Calculated properties

GeSb<sub>2</sub>Te<sub>4</sub>, neutral v<sub>Te</sub> defect (next to 3 Ge and 3 Sb) in a sheet, simulation box of 28 atoms | PBEsol (remark: doubtful) | ionization potential: 4.50 eV
α-LiAlO<sub>2</sub>, Pb<sub>Al</sub> defect, -0.75% (0001) biaxial strain ({111} of the parent cubic lattice), 1 out of 7 replaced | PBE | net spin moment of the cell: 1 μB | largest spin moment on one atom: 0.245 μB
hexagonal TaWCo<sub>6</sub> (P-6m2), neutral N<sub>i</sub> defect, 24-atom cell, chemical potentials of the pure elements | PET-OMat-S (machine-learned potential) | defect formation energy: 0.34 eV
orthorhombic ScTaO<sub>4</sub> (Cmc2<sub>1</sub>) | PBE (remark: doubtful) | mean electron mass: 2.17 electron masses
trigonal TiWN(11-20) surface (P3m1), film 6.0 angstroms in thickness | PET-MAD-S 1.6 (machine-learned potential) | surface energy: 2.92 J/m²
ZrTiHf<sub>4</sub>S<sub>12</sub>, 2D form | HSE06 | ionization potential: 6.77 eV
InGaAlP3 (P3m1) | PBE0@PBE | calculated widest gap near the Fermi level: 2.252 eV | calculated gap between filled and empty levels: 2.252 eV
LiBO2 (I-42d), Zn substituting for B, 25% Zn | PBEsol | calculated widest gap near the Fermi level: 5.213 eV | calculated gap between filled and empty levels: 0.000 eV [expt.: undoped LiBO2 (P21/c): optical gap 7.56 eV (vacuum-UV transmission cutoff)]
cubic Fe<sub>6</sub>AlInC<sub>2</sub> (Fm-3m) | PBE (remark: doubtful: it includes the strain energy of another functional's geometry) | energy of mixing from Fe3AlC and Fe3InC in the Pm-3m structure: 9.086 meV/atom
monoclinic InGa<sub>5</sub>Te<sub>5</sub>Se (Cm), 2D form, number of layers: 2 | PBE+D3(BJ) | mean distance to the nearest neighbour: 2.580 Å | height between the outermost atoms: 12.88 Å | mean spacing of the layers: 7.392 Å
Zn2Cd4SeSTe4 (C2) | PBE+D4 | mean electron mass: 0.07 electron masses
L10 AuCu(110) surface, film 8.0 angstroms in thickness | PBE (remark: doubtful: it includes the strain energy of another functional's geometry) | surface energy: 1.33 J/m²